First-principles data

compound & space group & case & method & remark & result & expt. \\
\hline
Ca$_3$Al$_2$As$_4$ & No. 15 & Ga$_\text{Al}$ center, substituted fraction x = 1/8 & DFT-r2SCAN & - & theoretical largest E$_g$ near the Fermi energy 1.416 eV; theoretical gap between the highest occupied and lowest unoccupied levels 1.416 eV & - \\
yavapaiite-type SrGeP$_2$O$_8$ & No. 12 & Si$_\text{P}$ center, substituted fraction x = 1/8 & DD-RSH-CAM & doubtful & theoretical largest E$_g$ near the Fermi energy 5.744 eV & - \\
lanthanum orthovanadate (LaVO$_4$) & No. 14 & Y$_\text{La}$ center, substituted fraction x = 1/4 & DFT-r2SCAN & - & theoretical largest E$_g$ near the Fermi energy 3.842 eV; theoretical gap between the highest occupied and lowest unoccupied levels 3.842 eV & undoped LaVO4 (monoclinic monazite, P21/c): band gap 3.4 eV (powder, 300 K, diffuse reflectance) \\
Mg$_3$Zn$_3$S$_4$Se$_2$ & No. 8 & v$_\text{S}^{×}$ center (site 2 of 4), 36-atom simulation cell & r2SCAN+rVV10 & - & theoretical largest E$_g$ near the Fermi energy 1.862 eV; theoretical gap between the highest occupied and lowest unoccupied levels 1.862 eV & - \\